{"compound": "Na2ZnSnCl6", "space_group": "R3", "system": "on the lattice of Na2CdSnCl6", "method": "GW (G0W0@HSE06)", "calculated band-gap energy [eV]": 4.94}
{"compound": "CsMnOSe", "space_group": "P4/nmm", "method": "DFT-r2SCAN", "remark": "not the ground state", "density of states within about 0.2 eV of the Fermi energy [states/eV per atom]": 0.851, "spin polarisation in the vicinity of the Fermi level [%]": 99.79, "maximum spin magnetic moment on a single atom [Bohr magnetons]": 4.183}
{"compound": "BaSbO3", "space_group": "C2/m", "system": "+0.75% uniaxial strain along [001]", "method": "DFT-HSE06", "remark": "doubtful", "effective mass of electrons [m₀]": 0.28}
{"compound": "krypton", "space_group": "Fm-3m", "method": "rVV10", "bulk modulus B_0 [GPa]": 5, "lab value": "Kr (fcc, Fm-3m): bulk modulus = 3.5 GPa"}
{"compound": "C5H8N4O4", "space_group": "Cc", "method": "optB88-vdW", "calculated band-gap energy [eV]": 3.34}
{"compound": "BiCsS2", "space_group": "R3m", "method": "PET-MAD-S 1.6 (machine-learned potential)", "single-crystal elastic constant C44 [GPa]": 21.41, "Poisson's ratio from the Hill-averaged bulk and shear moduli": 0.270, "v_L (polycrystal) [km s⁻¹]": 3.466, "transverse sound velocity v_t of the polycrystalline aggregate [km s⁻¹]": 1.947, "elastic Debye temperature θ_D [K]": 205.7}
{"compound": "Zr2FeAl3", "space_group": "R-3m", "system": "spins tetrahedral", "method": "DFT-PBEsol", "density of states within about 0.4 eV of the Fermi energy [states/eV per atom]": 0.980, "maximum spin magnetic moment on a single atom [Bohr magnetons]": 1.566, "energy relative to the FM-initialized state [meV per Fe atom]": 20.39}
{"compound": "Sn2Ge2SeTe3", "space_group": "Cm", "system": "+4.5% shear strain between [010] and [001]", "method": "HSE06@PBE", "calculated band-gap energy [eV]": 0.47}
{"compound": "L21 Co2FeGa", "method": "SevenNet-0 (machine-learned potential)", "formation energy [eV/atom]": -0.25, "lab value": "formation enthalpy = -103.2 kJ/mol, or -0.2674 eV/atom (powder, 298 K, high-temperature direct synthesis calorimetry)"}
{"compound": "Pd5Pt", "space_group": "C2/m", "method": "DFT-r2SCAN", "cell parameter a [angstrom]": 4.794, "lattice parameter b [angstrom]": 8.312, "lattice constant c [angstrom]": 4.789, "D_calc [g/cm3]": 13.40, "mean distance to the closest neighbouring atom [angstrom]": 2.759, "β angle of the conventional unit cell [degrees]": 109.3}
{"compound": "C4H8N10O8", "space_group": "P-1", "system": "+3% biaxial strain in the (001) plane, other dimensions held", "method": "rVV10", "strain energy [meV atom⁻¹]": 2.513, "mean biaxial stress (tension positive) [GPa]": 1.249}
{"compound": "CrRh2Ni9", "space_group": "P4/mmm", "method": "MGGAC", "net magnetization [μB per atom]": 0.91}
{"compound": "CaMgPt4", "space_group": "F-43m", "method": "SevenNet-0 (machine-learned potential)", "bulk modulus B_0 [GPa]": 153}
{"compound": "Ni7Sn", "space_group": "P-6m2", "system": "-3.6% equibiaxial strain in (0001), other strain components zero", "method": "DFT-r2SCAN", "mean distance to the closest neighbouring atom [angstrom]": 2.409, "shortest Sn–X distance (X in the first shell) [angstrom]": 2.455, "longest Sn bond length in the first coordination shell [angstrom]": 2.547}
{"compound": "B20 RuGe", "space_group": "P213", "method": "DFT (LDA)", "optical absorption threshold at 10 per micron [eV]": 0.298, "reflectance R at λ = 589 nm [%]": 54.94, "index of refraction at 589 nm": 4.526, "extinction coefficient k at 589 nm": 3.105, "index of refraction at 193 nm": 2.587, "extinction coefficient k at 193 nm": 2.893}
{"compound": "CrPt3S8", "space_group": "C2/m", "method": "HSE12s", "net magnetization [μB per atom]": 0.22}
{"compound": "Ga2SeSi", "space_group": "I-42d", "system": "+4.5% shear deformation between [100] and [001]", "method": "DFT-PBEsol", "optical absorption threshold at 10 per micron [eV]": 1.651, "reflectance R at λ = 589 nm [%]": 43.93, "index of refraction at 589 nm": 4.255, "extinction coefficient k at 589 nm": 1.655, "index of refraction at 193 nm": 1.016, "extinction coefficient k at 193 nm": 2.466}
{"compound": "Cl6TiY", "space_group": "Fm-3m", "method": "revTPSS", "density of states within about 0.2 eV of the Fermi energy [states/eV per atom]": 0.718, "spin polarisation in the vicinity of the Fermi level [%]": 100, "maximum spin magnetic moment on a single atom [Bohr magnetons]": 0.850}
{"compound": "PbSiCl6", "space_group": "Fm-3m", "method": "DFT-HSE06", "calculated band-gap energy [eV]": 2.97}
{"compound": "CuN2Na5", "space_group": "I4/mmm", "system": "pressurized to 6 GPa", "method": "DFT-PBEsol", "density of states within about 0.2 eV of the Fermi energy [states/eV per atom]": 0.356}
{"compound": "Fe4Ni2PdPt", "space_group": "Cmmm", "system": "pressurized to 10 GPa", "method": "TASK", "net magnetization [μB per atom]": 1.78}
{"compound": "As3GaIn2", "space_group": "C2/m", "system": "pressurized to 1 GPa", "method": "DFT-PBEsol", "density of states within about 0.4 eV of the Fermi energy [states/eV per atom]": 0.325}
{"compound": "B6V5", "space_group": "Cmmm", "system": "+2.4% equibiaxial strain in (001), other strain components zero", "method": "TM", "density of states within about 0.4 eV of the Fermi energy [states/eV per atom]": 0.400}
{"compound": "Bi4Se3Te3", "space_group": "R3m", "system": "under uniaxial strain of +1.6% in the [11-20] direction", "method": "PET-OMat-S+D3(BJ) (machine-learned potential)", "mean atomic volume [A^3/atom]": 31.0}
{"compound": "Ag3KRb2Sb2", "space_group": "R-3m", "method": "DFT-r2SCAN", "cell parameter a [angstrom]": 6.357, "lattice constant c [angstrom]": 22.91, "D_calc [g/cm3]": 4.828, "mean distance to the closest neighbouring atom [angstrom]": 3.122, "shortest Rb–X distance (X in the first shell) [angstrom]": 3.649, "longest Rb bond length in the first coordination shell [angstrom]": 4.102}
{"compound": "Cu4NbPt", "space_group": "F-43m", "method": "DFT-HSE06", "calculated band-gap energy [eV]": 0.00}
{"compound": "HfO6Pb2Sn", "space_group": "P4/mmm", "method": "DFT-HSE06", "calculated band-gap energy [eV]": 3.65}
{"compound": "L12 FePt3", "space_group": "Pm-3m", "system": "+1.6% equibiaxial strain in (001), other strain components zero", "method": "MEAM (force field)", "remark": "not the ground state", "strain energy [meV atom⁻¹]": 11.90, "mean biaxial stress (tension positive) [GPa]": 8.026}
{"compound": "Li3N", "space_group": "P6/mmm", "method": "RPA@r2SCAN", "formation energy [eV/atom]": -0.45, "lab value": "formation enthalpy = -164 kJ/mol, or -0.425 eV/atom"}
{"compound": "Al4As2NP", "space_group": "P-4m2", "method": "DFT-PBEsol", "single-crystal elastic constant C13 [GPa]": 70.71, "single-crystal elastic constant C33 [GPa]": 113.2, "single-crystal elastic constant C44 [GPa]": 56.84, "Poisson's ratio from the Hill-averaged bulk and shear moduli": 0.283, "H_V (empirical estimate) [GPa]": 7.119, "v_L (polycrystal) [km s⁻¹]": 6.738}
{"compound": "CrRh3", "space_group": "Pm-3m", "system": "+3.6% [111] uniaxial strain, lateral dimensions fixed", "method": "MN15-L", "remark": "doubtful", "density of states within about 0.2 eV of the Fermi energy [states/eV per atom]": 1.115, "average v_F [10⁵ m/s]": 4.322, "spin polarisation in the vicinity of the Fermi level [%]": 24.15, "maximum spin magnetic moment on a single atom [Bohr magnetons]": 3.592}
{"compound": "Sn5Ge3Si4", "space_group": "P3m1", "method": "DFT-PBEsol", "formation energy [eV/atom]": 0.14}